Calculated properties

## Ru₇B₃ in P6₃mc, hexagonal, compare: mixture
LDA results
volume in LDA: 10.99 Å³ per atom
formation energy in LDA: -0.125 eV per atom
lab value: volume = 11.37 Å³/atom (diffraction)

## CaLi₂SiS₄ in I-42m, tetragonal
r2SCANh results
calculated band gap: 3.73 eV

## Cu₅LuS₄ in P2/m, monoclinic
DD-r2SCANH with spin-orbit coupling results
calculated band gap: 2.14 eV

## SrAlF5 in C2/c
r2SCAN results
density: 3.42 g/cm³
energy above competing phases: 46 meV/atom
cohesive energy: 5.41 eV/atom

## ZrY₂CaO₆ in R3, rhombohedral
PBEsol results
magnetic moment: 0.00 μB/atom

## LiInW₂O₈ (lithium indium double tungstate) in P2, monoclinic
r2SCANh results
calculated least direct gap: 4.52 eV
density: 7.43 g/cm³
energy above competing phases: 6 meV/atom
lab value: LiInW2O8 (C2/c): density = 7.31 g/cm³ (single crystal)

## AlRbSb₂ in P4₂/ncm, tetragonal
HSE06 results
calculated least direct gap: 1.64 eV

## monoclinic sodium vanadium oxyphosphate
r2SCAN results
largest atomic moment: 0.72 μB
magnetisation: 0.00 T
lead of parallel spins over the best other order: -2 meV per magnetic atom

## VTaBa₃O₈ in P-3, trigonal, gap: HSE06, wavelength: 589, thickness: 500
r2SCAN with independent particles and HSE06's gap, at long wavelengths results
long-wave refractive index by independent particles: 2.00
long-wave birefringence by independent particles: 0.014

## CeGdPt in Pnma
r2SCAN results
density: 10.30 g/cm³
energy above competing phases: 14 meV/atom
cohesive energy: 5.41 eV/atom
states at Fermi level: 0.94 per eV per atom

## Au₃KCsAs₂ in P-3m1, trigonal
r2SCAN+rVV10 results
volume: 31.9 Å³/atom

## Lu6Co7Ni5 in R-3m
r2SCAN results
volume: 14.6 Å³/atom